r²SCANh run on YV3O6 [C2/m] finished: formation enthalpy = -3.06 eV atom⁻¹
HSE run on Ge2SeS [P21/m] finished: calculated smallest direct band-gap energy Eg,dir = 1.60 eV; vs lab value: Ge2SeS (alloy, Pnma): smallest direct gap = 1.38 eV (polarised absorption and photoreflectance)